TiSnS3Se in Cm
functional: r²SCAN+rVV10
mean bond length between the Sn site and its 6 nearest neighbours: 2.582 Å

GaInSSe in P3m1, (0001) plane strained biaxially by +1.5%
functional: r²SCAN+D3(BJ)
computed minimum direct band gap: 0.730 eV

Cu2CdSnTe4 in I-42m
functional: DFT-HSE06
computed minimum direct band gap: 0.733 eV

Al4Cu2MoNb in P-4m2
functional: DFT-PBEsol
stiffness matrix element C33: 213.4 GPa
stiffness matrix element C44: 82.04 GPa
Poisson's ratio νH in the Hill approximation: 0.350

MgGeN2 in I-42d, -3.6% biaxial strain in the (110) plane
functional: DFT-HSE06
computed band gap: 4.2 eV
expt.: MgGeN2 (Pna21): band gap = 4.28 eV (film, optical transmittance)

Nb2Se5 in C2/c
functional: DFT-HSE06
enthalpy of formation: -0.6 eV per atom

Ta2WZr in P4/mmm
functional: DFT-PBEsol
lowest zone-center optical phonon frequency (negative if imaginary): 80.16 cm^-1
basal-plane ρe-ph at 300 K: 24.68 micro-ohm cm
phonon contribution to the c-axis resistivity at 300 K: 41.07 micro-ohm cm
electron-phonon coupling parameter: 1.056
electronic mean free path at T = 300 K: 2.668 nm

BaPtInSn2 in Imm2
functional: DFT-HSE06
volume per atom: 27 A^3/atom

B3N2P in Imm2, (100) plane strained biaxially by +3.6%
functional: r²SCANh
computed minimum direct band gap: 1.067 eV

coesite (silicon dioxide), (100) in-plane biaxial strain of +2.4%, no out-of-plane cell relaxation
functional: non-SCC DFTB (tight binding)
E(ε) − E(0): 11.53 meV per atom
mean biaxial stress (tension positive): 7.172 GPa

Al3P4Tl in P3m1
functional: DFT-r2SCAN
lowest zone-center optical phonon frequency (negative if imaginary): 48.52 cm^-1

Co2FeGa in Fm-3m, (001) plane strained biaxially by +0.8%
functional: DFT (LDA)
magnetization M: 1.3 Bohr magnetons per atom
expt.: unstrained Co2FeGa (Fm-3m): saturation moment per atom = 1.3 μB (low temperature compared to Tc, SQUID magnetometry)

BaS2 (barium disulfide) in Immm, (010) plane strained biaxially by +1.2%
functional: DFT-r2SCAN
lowest zone-center optical phonon frequency (negative if imaginary): 97.83 cm^-1

Cs2O4PTl in Imm2
functional: AM05
remark: doubtful
directionally averaged hole effective mass (harmonic mean): 3.074 m0

C2NbTa in R3m
functional: optB86b-vdW
enthalpy of formation: -0.6 eV per atom

LaSc3S4 in Pm-3m, +0.75% biaxial strain in the (001) plane
functional: DFT-PBEsol
lowest zone-center optical phonon frequency (negative if imaginary): 90.52 cm^-1

InAlSi2 in P4/mmm
functional: DFT-HSE06
remark: doubtful: it relaxed to a cell whose proportions differ from the given one's by over 8%
enthalpy of formation: 0.4 eV per atom

BiNbOs in F-43m
functional: DFT (LDA)
remark: doubtful: the gap is so narrow that the bands may be inverted
directionally averaged hole effective mass (harmonic mean): 0.522 m0

CsLuSe2 in P-3m1
functional: DFT-r2SCAN
volume per atom: 32 A^3/atom

Al2InN4Sc in P2/m
functional: MACE-MPA-0+D3(BJ) (machine-learned potential)
volume per atom: 10 A^3/atom

PbSSeSn in Cm
functional: DFT-r2SCAN
volume per atom: 28 A^3/atom

HfPtPdAu in I-4m2
functional: BEEF-vdW
lowest zone-center optical phonon frequency (negative if imaginary): 97.92 cm^-1

rock-salt ZnO in Fm-3m, +1.8% shear strain between [110] and [001]
functional: DFT (LDA)
computed band gap: 1.1 eV
expt.: unstrained ZnO (hexagonal, P63mc): band gap = 3.35 eV

GeHf4Si3 in Pmm2
functional: optB88-vdW
DOS within ~0.2 eV of EF: 0.345 states/eV per atom

Ca2FN2 in C2/c, (001) plane strained biaxially by -1%
functional: DFT-HSE06
DOS within ~0.2 eV of EF: 0.149 states/eV per atom
E(ε) − E(0): 1.149 meV per atom
mean biaxial stress (tension positive): -1.259 GPa

CdH4MgO4 in P1
functional: DFT-PBEsol
static dielectric constant κ: 8

β-wolfram, uniaxially strained by +1% along [110], zero transverse strain
functional: DFT-HSE06
computed band gap: 0.0 eV
expt.: unstrained W (β, Pm-3n): band gap = 0 eV (a metal, no gap)

half-Heusler lithium zinc antimonide
functional: PET-OMAD-S (machine-learned potential)
lowest zone-center optical phonon frequency (negative if imaginary): 152.3 cm^-1

RuRh3Ga4 in P4/mmm
functional: DFT-PBEsol
volume per atom: 13 A^3/atom

InPY2 in R-3m
functional: DFT-r2SCAN
mass density: 5.106 g cm⁻³
average distance from each atom to its closest neighbor: 2.898 Å
lattice constant a: 3.919 Å
c lattice constant: 23.73 Å
mean bond length between the P site and its 6 nearest neighbours: 2.777 Å

Ba2O6SSr in Fm-3m, at p = 4.5 GPa
functional: DFT-PBEsol
remark: without LO-TO splitting
ω_max(Γ): 773 cm^-1

MnTe2 in P-3m1, on the lattice of VTe2
functional: DFT (LDA)
remark: without LO-TO splitting
ω_max(Γ): 256 cm^-1
expt.: unstrained MnTe2 (Pa-3): highest zone-centre phonon = 183 cm⁻¹ (single crystal, polarised Raman scattering)